Simulation summary

- johannsenite (CaMnSi2O6): DFT-HSE06 theoretical minimum direct band gap 4.86 eV, crystallographic density Dx 3.52 g/cm^3, decomposition energy ΔEd (compound minus competing phases) 10 meV/atom; vs expt.: density = 3.522 g/cm³ (johannsenite, from X-ray cell)
- Fe3O2(O2)3 (#166): r²SCAN+U, by a search for non-collinear orders M_tot (noncollinear) 2.49 μB per formula unit
- Sr2RuNbO6 (#87), (2 1 1) surface: DFT-r2SCAN surface energy 1.46 J/m^2
- Na2ZnSi2O6 (#43): the RPA on the volume (on PBEsol's orbitals) V_RPA 12.89 Å3/atom; vs expt.: volume = 12.87 Å³/atom (diffraction)
- CaMgF4 (#15): DFT-r2SCAN atomic volume 12.2 Å3/atom
- NaMoO3F (#11): DFT-r2SCAN G 26 GPa, Young modulus 67 GPa
- Ga4GeO7 (#31): DFT-r2SCAN bulk modulus B 48 GPa
- trisilver phosphate (#164): DFT-r2SCAN enthalpy of formation -1.22 eV per atom; vs expt.: Ag3PO4 (cubic, P-43n): formation enthalpy = -990 kJ/mol (298 K)
- Ta2CrB2 (#127), (3 1 0) surface, no spin: DFT-r2SCAN work function Φ 4.45 eV
- Li4SrAs2 (#166): r²SCAN+rVV10 magnetic moment per atom 0.00 Bohr magnetons per atom
- Ba2CaRh (Immm): DFT-r2SCAN atomic volume 43.3 Å3/atom
- Sc3InS6 (#141): DFT-HSE06 theoretical bandgap 1.83 eV